Computed values

At the HSE06 level, Mg2GaSbN4 (I-4) shows a theoretical band gap of 2.77 eV.
At the HSE06 level, Na3CaCrRe3B8P16 (R3m) shows a theoretical band gap of 1.18 eV.
According to HSE06, LiBe2BO4 (Pc) has a theoretical band gap of 9.29 eV.
According to HSE06, SrIn2P2 (P6_3/mmc) has a theoretical band gap of 1.02 eV.
At the r²SCAN level, ordered HfTe0.5Se1.5 (Pm) shows a theoretical band gap of 0.29 eV.
At the r²SCAN level, Cu2CdGeSe2S2 (C2) shows a theoretical band gap of 0.44 eV.
According to HSE06, PbCdSiS4 (Ama2) has a theoretical band gap of 3.22 eV.
According to r2SCAN+rVV10, α-AgGaO2 (R-3m) has a theoretical band gap of 1.08 eV. Experiment gives AgGaO2 (R-3m) a band gap of 2.38 eV (α, delafossite).
At the HSE06 level, In2SiSe (I-42d) shows a theoretical band gap of 1.00 eV.
At the HSE06 level, Rb2CN2 (Immm) shows a theoretical band gap of 3.71 eV.
According to HSE06, Ca3SiO (Pnma) has a theoretical band gap of 0.63 eV. In the lab, it shows a band gap of 0.87 eV (powder, diffuse reflectance).
At the DD-RSH-CAM with spin-orbit coupling level, MgBeTe2 (I-42d) shows a theoretical band gap of 2.97 eV.
According to DD-RSH-CAM with spin-orbit coupling, ordered HgGa2Ge0.5Si0.5P4 (Pm) has a theoretical band gap of 1.95 eV.
At the HSE06 level, BeF2 (Cmc21) shows a theoretical band gap of 10.97 eV.
At the HSE06 level, GaAlTe5 (Cm) shows a theoretical band gap of 1.05 eV.
At the DD-RSH-CAM with spin-orbit coupling level, MgCd2PI3 (Pm) shows a theoretical band gap of 3.12 eV.
According to HSE06, SnS (P4_12_12) has a theoretical band gap of 1.03 eV. In the lab, SnS (orthorhombic, Pnma) shows a band gap of 1.07 eV (ceramic).
At the r2SCAN+rVV10 level, Cs2In2TeS3 (C2/c) shows a theoretical band gap of 2.46 eV.
According to HSE06, MgAlAsSe (Pmm2) has a theoretical band gap of 2.35 eV.
At the r2SCANh level, Zn2SnGeN4 (I-4) shows a theoretical band gap of 1.92 eV.
According to r²SCAN, YRe2AlC (Cmcm) has a theoretical band gap of 0.00 eV.
At the r2SCAN+U level, TlPbCuSiO4 (P-1) shows a theoretical band gap of 1.91 eV.
According to r2SCANh, Ag2PtO3 (Cm) has a theoretical band gap of 1.55 eV.
At the HSE06 level, ZnGa2SiN4 (I-42m) shows a theoretical band gap of 3.92 eV.